{"formula": "WMo₂Ta", "sg": "P4/mmm", "xc": "PET-OMAD-S (machine-learned potential)", "volume [Å³/atom]": 16}
{"formula": "ordered Ba₀.₅Ca₀.₅AuAg", "sg": "P3̄m1", "case": "at 4 GPa", "xc": "DFT (LDA)", "volume [Å³/atom]": 22}
{"formula": "AlVO₄", "sg": "F4̄3m", "xc": "MACE-MPA-0 (machine-learned potential)", "volume [Å³/atom]": 22}
{"formula": "ordered ZrNbAl₀.₂₅Ga₀.₇₅", "sg": "Amm2", "xc": "HSE12s", "volume [Å³/atom]": 19}
{"formula": "LaLuCo₂Si₂", "sg": "Imma", "xc": "DFT-HSE06", "volume [Å³/atom]": 19}
{"formula": "Hf₂TiSiO₈", "sg": "Cmm2", "xc": "DFT-PBEsol", "volume [Å³/atom]": 11}
{"formula": "ScRhAu₂", "sg": "I4/mmm", "xc": "DFT-PBEsol", "volume [Å³/atom]": 16}
{"formula": "TaIrGe", "sg": "F-43m", "xc": "DFT-r2SCAN", "volume [Å³/atom]": 18}
{"formula": "ordered Mg₀.₂Cd₀.₈Se₀.₆Te₀.₄", "sg": "R3m", "xc": "DFT-PBEsol", "volume [Å³/atom]": 30}
{"formula": "La₃LuAg₄O₄", "sg": "I4mm", "xc": "optPBE-vdW", "volume [Å³/atom]": 21}
{"formula": "TaWRu₄Rh₂", "sg": "C2/m", "xc": "DFT-r2SCAN", "volume [Å³/atom]": 14}
{"formula": "Co2AsPO8", "sg": "P-1", "xc": "DFT (LDA)", "volume [Å³/atom]": 10}
{"formula": "V₄Cr", "sg": "R3̄m", "xc": "r²SCAN+rVV10", "volume [Å³/atom]": 13}
{"formula": "face-centered cubic Pt", "case": "+1.5% biaxial strain in the (111) plane", "xc": "r²SCAN+SOC", "volume [Å³/atom]": 15, "expt.": "unstrained Pt (Fm-3m): volume 15.09 Å³/atom (diffraction)"}
{"formula": "HfRuCoP2", "sg": "I-4m2", "xc": "MS1", "volume [Å³/atom]": 13}
{"formula": "WRh6Sn", "sg": "P4/mmm", "xc": "PET-OMat-S (machine-learned potential)", "volume [Å³/atom]": 15}
{"formula": "CsRb₂ReO₄", "sg": "I4̄", "case": "+0.8% biaxial strain in the (001) plane", "xc": "DFT-PBEsol", "volume [Å³/atom]": 22}
{"formula": "MgCaPt₂Al₂", "sg": "P3̄m1", "xc": "DFT (LDA)", "volume [Å³/atom]": 18}
{"formula": "ordered In₀.₈₇₅Al₀.₁₂₅", "sg": "Fm3̄m", "xc": "r²SCAN-L", "volume [Å³/atom]": 26}
{"formula": "AlNiPt₂", "sg": "P4/mmm", "xc": "EAM (force field)", "volume [Å³/atom]": 14}
{"formula": "D019 Fe₃Ga", "case": "+0.8% biaxial strain in the (10-10) plane", "xc": "DFT-r2SCAN", "volume [Å³/atom]": 12, "expt.": "unstrained Fe3Ga (Pm-3m): volume 12.45 Å³/atom (diffraction)"}
{"formula": "BaLaCoO₄", "sg": "I4mm", "xc": "DFT-PBEsol", "volume [Å³/atom]": 14}
{"formula": "HfZrN₂O", "sg": "I4mm", "xc": "BEEF-vdW", "volume [Å³/atom]": 18}
{"formula": "La₂Te₂S", "sg": "R3̄m", "xc": "HSE06+D3(BJ)", "volume [Å³/atom]": 33}
{"formula": "ordered GaI₀.₅Br₁.₅", "sg": "Cm", "xc": "PET-OMat-S+D3(BJ) (machine-learned potential)", "volume [Å³/atom]": 35}
{"formula": "Heusler Cu₂ZnAl", "xc": "OFR2", "volume [Å³/atom]": 13}
{"formula": "Ti2Co2Cu", "sg": "Immm", "xc": "EAM (force field)", "volume [Å³/atom]": 14}
{"formula": "Li3PSe4", "sg": "I-42m", "xc": "DFT-r2SCAN", "volume [Å³/atom]": 23}
{"formula": "CuAu-ordered CuAlSe2", "sg": "P-4m2", "xc": "DFT-r2SCAN", "volume [Å³/atom]": 22, "expt.": "CuAlSe2 (I-42d): volume 21.54 Å³/atom (diffraction)"}
{"formula": "GaAl₂Sb₃", "sg": "C222", "xc": "PET-OMAD-S (machine-learned potential)", "volume [Å³/atom]": 29}
{"formula": "CsRbSn2O3", "sg": "R-3m", "xc": "SevenNet-l3i5 (machine-learned potential)", "volume [Å³/atom]": 26}
{"formula": "CaCd2Ag2", "sg": "I4/mmm", "xc": "DFT-PBEsol", "volume [Å³/atom]": 23}